Calculated properties

- Ni4WTi(100) (space group C2/m), film thickness 15.7 Å: DFT-PBE mean density of states in a window of roughly ±0.2 eV centred on EF 0.861 states/eV per atom
- GaAl2BNP3 (space group Amm2): DFT-PBEsol (remark: doubtful) θD from elastic constants 617.0 K
- In2SbBi (space group R3m), (11-20) surface, 7.2 Å film: PW91 theoretical lowest direct band-gap energy E_dir 0.283 eV
- GeBi2Te4 (space group R-3m): vdW-DF-cx theoretical band gap 0.52 eV; vs experiment: band gap 0.18 eV
- NbYB4 (space group Pmmm): optB88-vdW mean density of states in a window of roughly ±0.4 eV centred on EF 0.149 states/eV per atom
- AlW2N(10-10) (space group P63/mmc), film thickness 4.9 Å: DFT-PBEsol (remark: doubtful: it includes the strain energy of another functional's geometry) surface energy 2.31 J m⁻²
- hexagonal-diamond germanium (space group P63/mmc): DFT (LDA) mean atomic volume 21.8 A^3/atom; vs experiment: Ge (Fd-3m): volume 22.63 Å³/atom (diffraction)
- Hf2Ta3NbN6 (space group P-6m2): DFT-PBEsol mean density of states in a window of roughly ±0.4 eV centred on EF 0.267 states/eV per atom
- SnPb (space group R-3m), In_Pb defect, 1/16 substitution: DFT-PBEsol unit cell dimension a 3.403 angstrom, ⟨dNN⟩ (dopant site, 12-fold coordination) 3.367 angstrom, ΔV/V (per-atom volumes) -0.660 %
- AlScYN3 (space group P3m1), neutral v_Sc defect, periodic cell with 24 atoms: hybrid DFT (HSE06) (remark: doubtful) theoretical widest gap in the density of states around EF 1.002 eV, total spin magnetic moment of the cell 2.997 μB, maximum spin magnetic moment on a single atom 0.331 μB
- WGeSi (space group I4mm), (110) surface, 9.2 Å film: DFT (LDA) work function Φ 4.66 eV
- Pt2SSe3 (space group P2/m), 2D sheet, 2L: PBE+D3(BJ) (remark: doubtful) mean density of states in a window of roughly ±0.2 eV centred on EF 0.143 states/eV per atom
- KLiTe (space group P4/nmm), Ni substituting for Li, under +1.5% of biaxial strain in the (001) plane, 1 in 8: DFT-PBEsol energy of substitution 2.73 eV
- ZrHfSeTe3 (space group P3m1), Br_Te defect (site 2 of 6), 1/18 substitution: optB88-vdW (remark: doubtful: it includes the strain energy of another functional's geometry) energy of substitution -1.06 eV
- Ge2BiSb3Te8 (space group Pm): rev-vdW-DF2 unit cell dimension a 7.457 angstrom, lattice constant b 4.295 angstrom, c-axis length 14.04 angstrom, ρ 6.534 g/cm3, average nearest-neighbor distance 2.984 angstrom, β angle of the conventional unit cell 100.3 degrees
- MoGeSi(100) (space group I4mm), film thickness 6.6 Å: DFT (LDA) mean density of states in a window of roughly ±0.2 eV centred on EF 0.789 states/eV per atom